Compound; Space group; Method; Volume [Å3/atom]; experimental value
Cd15PbGe8Si8P32; P-4; r2SCANh; 22; -
OsSiS; Pmn21; r2SCAN+rVV10; 15; -
Ba2N; P63mc; r2SCAN+rVV10; 35; Ba2N (R-3m): volume 35.03 Å³/atom (293 K, diffraction)
Rb7TlTe4; R-3m; r²SCAN; 51; -
BiInSe3; R3m; r2SCAN+rVV10; 27; -
InW2N3; P-6m2; r²SCAN; 12; -
Be2B2PN5; C2; r²SCAN; 7; -
Sc2ZrO5; Cmcm; HSE06; 13; -
AuReN2; P63/mmc; PBEsol; 12; -
Na2ZnGeO4; Pc; HSE06; 13; volume 13.26 Å³/atom (diffraction)
potassium trivanadate; Pc; r2SCAN+rVV10; 16; -
WC-type hafnium monosulfide; -; r²SCAN; 17; -